Simulation summary

cesium silver bismuth bromide (Cs2AgBiBr6) (Fm-3m)
functional: BEEF-vdW
cell length a: 11.635 Å
expt.: a = 11.278 Å (cubic double perovskite, 300 K, neutron powder diffraction)

rhombohedral KIO3 (R3m), on the r2SCAN+rVV10 structure
functional: r²SCAN
remark: of the electrons alone, at long wavelengths
refractive index n: 1.90
Δn: 0.152
expt.: KIO3 (P1): refractive index 1.6959 (at 589 nm, least principal value)

Tl3TaS4 (I-43m)
functional: r²SCAN+rVV10
cell length a: 7.652 Å
expt.: a = 7.67 Å (diffraction)

MgCu2-type cerium dialuminide
functional: optB86b-vdW
bulk elastic modulus: 75 GPa
expt.: bulk modulus 69 GPa

Ba2HgS5 (Pnma)
functional: PBEsol
calculated band gap: 1.60 eV

InAlP2 (I-42d)
functional: optB86b-vdW
cell length a: 5.699 Å
c-axis length: 11.347 Å

CZTSe (Cu2ZnSnSe4) (I-42m)
functional: PET-OMat, harmonic, on a structure that the potential relaxed and DFT didn't
remark: without LO-TO splitting
top zone-centre optical mode: 214 cm-1
expt.: Cu2ZnSnSe4 (I-4): highest zone-centre phonon 236 cm⁻¹ (powder, Raman)

Hg3AsS4Br (P6_3mc)
functional: AM05
mean atomic volume: 26.8 Å^3/atom

rock salt zirconium carbide (Fm-3m)
functional: optB88-vdW
cell length a: 4.711 Å
expt.: a = 4.693 Å (fcc)

beta-gallium(II) sulfide
functional: PBE+D3
ε∞: 6.49
expt.: electronic permittivity 7.2 (in the basal plane, at 295 K, by far-infrared transmission, on a single crystal)

B20 osmium monosilicide
functional: B3LYP
formation energy per atom: -0.34 eV atom⁻¹
expt.: formation enthalpy -65.2 kJ/mol (298 K)

cubic nickel diselenide
functional: MS2
cell length a: 5.998 Å
expt.: a = 5.96 Å (pyrite)

rhombohedral Bi2Te3 (R-3m)
functional: AM05
remark: it relaxed far from the starting structure
calculated direct gap Eg^dir: 1.26 eV
expt.: smallest direct gap 0.18 eV

perovskite potassium tantalate
functional: r²SCAN+D3
modulus of elasticity in shear (isotropic): 137 GPa
aggregate Young's modulus: 339 GPa
effective isotropic Poisson ratio: 0.234
elastic constant C11: 473 GPa
elastic constant C12: 82.8 GPa
elastic constant C13: 82.8 GPa
expt.: shear modulus 124 GPa, Young's modulus 316 GPa, Poisson's ratio 0.27, C11 393.6 GPa, C12 103 GPa (cubic, single crystal, 298 K)

cubic iron(II,III) oxide
functional: PBE+U
spin magnetic moment of Fe: 3.87 μB
expt.: ordered moment 4 μB (powder, for Fe, 298 K, A (tetrahedral) site, room temperature uncertain)

trirutile-type nickel tantalate
functional: r²SCAN+D3
remark: in its own antiferromagnetic order
net spin moment: 0.00 μ_B/atom